First-principles data

When AuCu3Mg2 (space group R-3m) is calculated with PET-OMat-S (machine-learned potential), the shear modulus (Hill average) is 33.35 GPa, the Young's modulus (Hill average) is 89.15 GPa, the elastic constant C11 is 139.2 GPa, the elastic constant C12 is 68.37 GPa, the elastic constant C13 is 63.55 GPa and the elastic constant C33 is 149.0 GPa. When Au5Co (space group P4/mmm) is calculated with MACE-MPA-0 (machine-learned potential), the volume is 17 Å³/atom. When I6MnRb2 (space group Fm-3m) is calculated with SevenNet-l3i5 (machine-learned potential), the bulk modulus is 8 GPa. When AuS2Tl (space group Cmcm) is calculated with WC, the electron effective mass is 0.44 m_e. When Cu6Ti2W (space group P6/mmm) is calculated with optB88-vdW, the volume is 13 Å³/atom. We ran B3LYP on HgP2Rb4 (space group R-3m) (on the lattice of K4HgP2) and found that its computed band gap is 2.0 eV. When Hf2O5Ti (space group Cmc21) (at 8 GPa) is calculated with PBEsol+DMFT (remark: doubtful: the cells may differ in a second way, such as a distortion that only some of them made, so their differences needn't come from the stated change), the largest lasting moment of a d shell in the paramagnet is 1.752 μB and the largest instantaneous moment of a d shell is 1.973 μB. We ran GFN1-xTB (tight binding) on Al2Ga2P3Sb (space group R3m) and found that its volume is 23 Å³/atom. We ran CAM-B3LYP on Rb2GeClBr5 (space group I4mm) and found that its computed band gap is 4.8 eV. We ran PBEsol on Ge2MgSSe2 (space group P-3m1) and found that its volume is 20 Å³/atom. When Co3Ru4 (space group I4/mmm) is calculated with PBEsol, the density of states within about 0.2 eV of the Fermi level is 1.263 states/eV per atom, the spin polarisation near the Fermi level is -7.10 % and the largest spin moment on one atom is 1.256 μB. We ran PET-OMat-S (machine-learned potential) on Fe5Co2Ni5 (space group C2/m) and found that its formation energy is 0.0 eV/atom. When MnNb8 (space group I4/mmm) is calculated with AM05, the computed band gap is 0.0 eV. We ran r2SCAN on Au2CoNb (space group P4/mmm) (on the lattice of NbIr2Co) and found that its magnetic moment is 0.5 μB/atom. When AsCs2PSr2 (space group P4mm) is calculated with MACE-MPA-0 (machine-learned potential), the shear modulus (Hill average) is 7.67 GPa, the Young's modulus (Hill average) is 20.06 GPa, the elastic constant C11 is 34.76 GPa, the elastic constant C12 is 5.89 GPa, the elastic constant C13 is 13.36 GPa and the elastic constant C33 is 22.36 GPa. When HfS10Ti4 (space group P-3m1) (+3% biaxial strain in the (0001) plane, other dimensions held) is calculated with vdW-DF-cx, the computed smallest direct gap is 0.321 eV. We ran revPBE0 on SrAu2GeO4 (space group I222) and found that its reflectance at 589 nm is 16.14 %, its refractive index at 589 nm is 2.343, its extinction coefficient at 589 nm is 0.000, its refractive index at 193 nm is 2.042 and its extinction coefficient at 193 nm is 1.019. Measurements on MoO4Zn (P-1) find a volume of 14.27 Å³/atom (diffraction). We ran r2SCAN on MoO4Zn (space group I41/a) and found that its volume is 11 Å³/atom. We ran r2SCAN on Cu7Pb (space group Fm-3m) and found that its density of states within about 0.2 eV of the Fermi level is 0.281 states/eV per atom, its shear modulus (Hill average) is 36.28 GPa, its Young's modulus (Hill average) is 99.48 GPa, its elastic constant C11 is 151.9 GPa, its elastic constant C12 is 116.5 GPa and its elastic constant C44 is 58.37 GPa. When Mn (space group P63/mmc) (at 10 GPa, started as P63/mmc) is calculated with HSE06, the density of states within about 0.2 eV of the Fermi level is 0.616 states/eV per atom. When Pb4S2SnTe3 (space group I4mm) is calculated with WC (remark: doubtful: the gap is so narrow that the bands may be crossed or inverted), the computed smallest direct gap is 0.056 eV. We ran r2SCAN on CaAl2SiO6 (space group Cc) and found that its electron effective mass is 0.44 m_e. When AsMg6Pd8Sb (space group P2/m) is calculated with PET-OMAD-S (machine-learned potential), the formation energy is -0.6 eV/atom. When AlBIn2N4 (space group Pm) is calculated with MACE-MPA-0 (machine-learned potential), the formation energy is -0.3 eV/atom.